Calculated properties

We ran DFT-PBE on chalcopyrite CuGaTe2 [I-42d] and found that its cell volume per atom is 28 Å³/atom. Experimentally, TaBiO4 (Pnna) has a volume of 13.72 Å³/atom (diffraction). We ran revPBE on orthorhombic TaBiO4 and found that its cell volume per atom is 15 Å³/atom. In experiments on SnO (P4/nmm), the volume is 18.13 Å³/atom (296 K, diffraction). When α-SnO [P4/nmm, #129] is calculated with BLYP (remark: it relaxed far from the starting structure), the cell volume per atom is 47 Å³/atom. In the lab, AlRu (Pm-3m) shows a volume of 13.39 Å³/atom (diffraction). We ran DFT (LDA) on B2 AlRu [Pm-3m, #221] and found that its cell volume per atom is 13 Å³/atom. When Cr3B4 (Immm) is measured, the volume is 8.20 Å³/atom (diffraction). When Cr3B4 [Immm] is calculated with LAK, the cell volume per atom is 9 Å³/atom. In the lab, OsSi (P213) shows a volume of 13.22 Å³/atom (diffraction). When B20 OsSi is calculated with PBE0, the cell volume per atom is 13 Å³/atom. As measured, EuAuSb (P63/mmc) has a volume of 26.70 Å³/atom (diffraction). When EuAuSb (europium gold antimonide) [P63/mmc, #194] is calculated with BLYP, the cell volume per atom is 30 Å³/atom. In the lab, ZnCO3 (R-3c) shows a volume of 9.39 Å³/atom (diffraction). When smithsonite (ZnCO3) [R-3c, #167] is calculated with PET-OMat (a learned potential that was trained on PBE), at its own relaxed structure and not DFT's, the cell volume per atom is 10 Å³/atom.